Calculated properties

PET-OMAD-S (machine-learned potential) predicts that ordered Mg0.25Cd0.75S0.5Se0.5 [P3m1, trigonal] has a bulk modulus B of 54 GPa.
PET-OMAD-S (machine-learned potential) gives HfMo2N3 [P-3m1] a lowest Γ-point phonon frequency excluding acoustic modes (imaginary reported as negative) of 119.2 cm-1.
optB88-vdW gives ordered HfS1.5Se0.5 [P3m1, trigonal] (on the lattice of Mo2S3Se) a DOS near EF (about ±0.2 eV) of 0.384 states/eV per atom.
PBEsol gives CrIn2O4 [Fd-3m, cubic] (remark: not the ground state) an atomic volume of 13.0 Å3/atom.
r2SCAN gives Pt3PdGeSi3 [Pm] (+1% uniaxial strain along [010]) a lattice constant a of 5.641 Å, a b-axis lattice constant of 3.631 Å, a lattice parameter c of 6.019 Å, a volumetric mass density of 11.43 g/cc, a mean nearest-neighbour distance of 2.432 Å and a smallest first-neighbour distance of platinum of 2.408 Å.
SevenNet-l3i5 (machine-learned potential) gives CrB-type calcium monosilicide (-1% uniaxial strain along [010]) a strain energy Es of 0.628 meV per atom and an axial stress under uniaxial loading (tensile positive) of -0.851 GPa.
PET-OMAD-S (machine-learned potential) gives In3Ga2AlN6 [P3m1, trigonal] a C44 of 56.40 GPa.
PBEsol predicts that lithium fluoride [Fm-3m, cubic] (at 10 GPa) has an average electron effective mass of 0.98 m₀.
PBE gives WSiO4 [Pnc2] an atomic volume of 9.5 Å3/atom.
r2SCAN gives ordered Hf3Ta0.5Nb0.5C4 [C2/m, monoclinic] (-4.5% biaxial strain in the (001) plane, other dimensions held) a mean nearest-neighbour distance of 2.204 Å, a smallest first-neighbour distance of hafnium of 2.215 Å and a longest Hf bond length in the first coordination shell of 2.269 Å.
GFN1-xTB (tight binding) gives ordered WSe0.25S1.75 [Cm, monoclinic] (-2% biaxial strain in the (100) plane) (remark: doubtful: it relaxed to a cell whose proportions differ from the given one's by over 8%) an atomic volume of 16.7 Å3/atom.
Experiment gives unstrained SnS2 (P-3m1) a band gap of 2.28 eV (single crystal, 300 K, indirect, XPS and IPES). LDA gives 2H-SnS2 [P-3m1] (+1.5% shear strain between [11-20] and [0001]) (remark: doubtful: the k-points may have missed a band edge, or a crossing of bands) a calculated band gap of 1.04 eV.
GFN1-xTB (tight binding) gives ordered Si0.5Sn0.5 [Imm2, orthorhombic] (-2% uniaxial strain along [100]) an atomic volume of 27.0 Å3/atom.
SevenNet-l3i5 (machine-learned potential) predicts that Bh CoPt [P-6m2] has a bulk modulus B of 230 GPa.
LDA predicts that ordered Ge0.75Si0.25 [P-6m2, hexagonal] (-1.5% uniaxial strain along [0001]) has a strain energy Es of 2.578 meV per atom and an axial stress under uniaxial loading (tensile positive) of -2.489 GPa.
PBE predicts that MnVO4 [Pmn21, orthorhombic] (+2.25% shear strain between [100] and [001]) has a mean nearest-neighbour distance of 1.881 Å, a smallest first-neighbour distance of vanadium of 1.862 Å and a longest V bond length in the first coordination shell of 2.027 Å.
PET-MAD-S 1.6 (machine-learned potential) gives MgCd4Se2Te3 [I-4m2] (remark: without LO-TO splitting) a top zone-centre optical mode of 276 cm-1.
Measurements on TiN (Fm-3m) find a transverse speed of sound of 5.72 km/s (Brillouin scattering) and a Debye temperature of 636 K (rock-salt (B1)). PBEsol predicts that rock-salt titanium(III) nitride [Fm-3m, cubic] has a polycrystalline transverse sound velocity of 6.034 km s⁻¹ and a Debye temperature ΘD from the average sound velocity of 946.4 K.
PBEsol gives WCr3O8 [Cmmm, orthorhombic] a lattice constant a of 6.332 Å, a b-axis lattice constant of 6.469 Å, a lattice parameter c of 5.851 Å, a volumetric mass density of 6.483 g/cc, a mean nearest-neighbour distance of 1.912 Å and a smallest first-neighbour distance of chromium of 1.896 Å.
PBE predicts that MgSnSTe [P4/mmm, tetragonal] (at 2 GPa) has an atomic volume of 25.1 Å3/atom.
LDA predicts that 1T-titanium(IV) selenide (+0.8% biaxial strain in the (0001) plane) has a DOS near EF (about ±0.2 eV) of 0.320 states/eV per atom, a Fermi-surface average of vF of 3.785 10⁵ m/s, a strain energy Es of 1.147 meV per atom and an average in-plane stress (σxx + σyy)/2 (tensile > 0) of 1.163 GPa.
PBE gives tetragonal SRO327 (-2.25% uniaxial strain along [110], other dimensions held) a DOS near EF (about ±0.4 eV) of 0.422 states/eV per atom, a spin polarization ratio near the Fermi energy of -22.57 %, a largest atomic spin magnetic moment of 1.288 μ_B, a strain energy Es of 5.533 meV per atom and an axial stress under uniaxial loading (tensile positive) of -5.149 GPa.
PBE gives B2NP [Ima2, orthorhombic] a direction-averaged hole mass mh (harmonic mean) of 0.308 m₀ and a ΔE relative to the R3m configuration of -13.23 meV per atom.
When Si0.5Ge0.5 (diamond-type random alloy, Fd-3m) is measured, the highest zone-centre phonon is 490 cm⁻¹ (film, 300 K, Raman scattering). rSCAN predicts that SiGe [Pmma] (-1% biaxial strain in the (100) plane) (remark: without LO-TO splitting) has a top zone-centre optical mode of 490 cm-1.
PBE gives ordered Ge0.5Si2.5N4 [I-4, tetragonal] (+3% biaxial strain in the (110) plane, other dimensions held) an average electron effective mass of 0.47 m₀.
PBE predicts that Hf5MnSb2 [I4/mcm, tetragonal] has a net spin moment of 0.11 μB/atom.
PBEsol predicts that CoZnTe2 [P-4m2, tetragonal] (-1.5% biaxial strain in the (001) plane) has a net spin moment of 0.00 μB/atom.
PBE predicts that K2BaSi4 [Ima2] (+2.4% uniaxial strain along [010]) has a calculated minimum vertical band gap of 1.339 eV.
PET-MAD-S 1.6 (machine-learned potential) predicts that YSc3Al2N6 [Cm] has a lowest Γ-point phonon frequency excluding acoustic modes (imaginary reported as negative) of 105.7 cm-1.
PET-OMat-S (machine-learned potential) predicts that Li2CdPb [Fm-3m, cubic] has a lowest Γ-point phonon frequency excluding acoustic modes (imaginary reported as negative) of 63.83 cm-1.
PBEsol gives Lu2AgTl [Fm-3m] (at 6 GPa) (remark: without LO-TO splitting) a top zone-centre optical mode of 118 cm-1.
Experimentally, unstrained ZnS (zincblende, F-43m) has a band gap of 3.8 eV (direct). r2SCAN predicts that 10H-zinc(II) sulfide (+1.6% biaxial strain in the (0001) plane) has a calculated minimum vertical band gap of 2.554 eV.